DFT results

Crystal; Space group; experiment; Functional; Remark; Theoretical band gap [eV]
Ba(O2)2; P-1; -; HSE06; -; 2.37
C1 Ge1 Nd1 Os2; Cmcm; -; r2SCAN; 4f levels left out; 0.00
K1 La1 O4 Zr1; P4/nmm; -; r²SCAN+rVV10; -; 3.87
Fe13 Si2; P-1; -; r2SCAN; -; 0.00
Mg1 O9 Zr4; C2/m; -; HSE06; -; 5.31
C36 Mn1 Si35; P3m1; -; HSE06; -; 0.00
ScWN3; R3c; -; an optimally tuned hybrid with spin-orbit coupling; -; 2.09
Cu2 Mg1 Si1 Te4; I-42m; -; DD-r²SCANH with spin-orbit coupling; -; 1.42
Hg2CdS3; Cc; -; HSE06; -; 0.95
Mg2 S1 Se2 Zn1; Cmc2_1; -; G0W0 with spin-orbit coupling; -; 4.24
BaTa2O6; P-31m; BaTa2O6 (orthorhombic): band gap = 4.1 eV; r²SCAN+rVV10; -; 4.85
Bi2 In4 Se9; P2_1/m; -; DD-RSH-CAM with spin-orbit coupling; -; 1.69
K2 O3 S1; P-3m1; -; HSE06; -; 6.38
Bi2 O1 S2; P4/nmm; band gap = 0.99 eV (tetragonal layered, CeOBiS2 type, powder, diffuse reflectance); HSE06; -; 1.28
Mn1 S16 W7; P-6m2; -; HSE06+D3; -; 0.00
As1 Ge1 Pr2; Cmcm; -; r2SCAN; 4f levels left out; 0.00